{"formula": "tetragonal Mo4TbNa5O16", "sg": "I41/a, tetragonal", "xc": "r²SCAN", "volume per atom [Å³/atom]": 14.2, "experiment": "volume 14.33 Å³/atom (diffraction)"}